Calculated properties

Formula	Space group	Functional	Bulk modulus [GPa]	experiment
AlCuHfO6Ti	R3, No. 146	MACE-MPA-0 (machine-learned potential)	172	-
D03 Co3Fe	-	MACE-MPA-0 (machine-learned potential)	196	-
Ag3Al12Au	Im-3m, No. 229	EAM (force field)	94	-
Al4CuRu	I422, No. 97	PET-OMAD-S (machine-learned potential)	98	-
cubic CaTiO3	Pm-3m	AM05+U	181	CaTiO3 (Pnma): bulk modulus 171 GPa (high-pressure diffraction)
In3AlN4	Pmmm	DFT-PBE	176	-
ordered Mg0.5Zn0.5Al2O4	F-43m, No. 216	SevenNet-0 (machine-learned potential)	181	-
ordered GaP0.5Sb0.25As0.25	I-4, No. 82	GFN1-xTB (tight binding)	63	-